Calculated properties

According to DFT-r2SCAN, intermetallic Co6PdPt3Ni4 (P1) has a cell volume per atom of 12 Å³/atom.
At the DFT-PBEsol level, sodium thallium indium chloride (Na2TlInCl4) (Imma) shows a cell volume per atom of 27 Å³/atom.
According to r2SCAN+rVV10, ordered SnReSe2.5Te1.5 (P3m1) has a cell volume per atom of 25 Å³/atom.
According to r2SCAN+D3(BJ), C14H10N4Te4 (P-1) (at 1 GPa) has a cell volume per atom of 12 Å³/atom.
At the DFT-r2SCAN level, intermetallic Sc2TaFe (Imm2) shows a cell volume per atom of 18 Å³/atom.
According to DFT-HSE06, Mg2SbN3 (C2/c) has a cell volume per atom of 13 Å³/atom.
At the GFN1-xTB (tight binding) level, tantalum cobalt silicide (TaCo3Si5) (Imm2) shows a cell volume per atom of 14 Å³/atom.
According to DFT-r2SCAN, ordered SrZr0.5Ti0.5O3 (Fm-3m) has a cell volume per atom of 13 Å³/atom.
In the lab, C28H16S2 (P21/c) at ambient pressure shows a volume of 10.14 Å³/atom (113 K, diffraction). At the PET-OMAD-S+D3(BJ) (machine-learned potential) level, C28H16S2 (P2_1/c) (under 1.5 GPa) shows a cell volume per atom of 9 Å³/atom.
At the r2SCAN+SOC level, Nb6AgPd3 (Amm2) shows a cell volume per atom of 17 Å³/atom.
At the DFT-r2SCAN level, TaRu2Al5 (I4/mmm) shows a cell volume per atom of 15 Å³/atom.
According to DFT-PBEsol, Mg2Mo4NiRh5 (I4/mmm) (+2% biaxial strain in the (001) plane) has a cell volume per atom of 14 Å³/atom.
According to DFT-r2SCAN, niobium molybdenum chromium nitride (Nb2MoCrN4) (P-6m2) has a cell volume per atom of 10 Å³/atom.
In experiments on unstrained FeS2 (Pnnm), the volume is 13.61 Å³/atom (diffraction). At the PET-OMAD-S+D3(BJ) (machine-learned potential) level, orthorhombic FeS2 (under uniaxial strain of +1.2% in the [010] direction) shows a cell volume per atom of 13 Å³/atom.
According to DFT-PBEsol, ordered In0.5Ga0.5P0.25Sb0.75 (R3m) has a cell volume per atom of 29 Å³/atom.
According to DFT-r2SCAN, intermetallic Pd4CuAgSn2 (P4/nmm) has a cell volume per atom of 16 Å³/atom.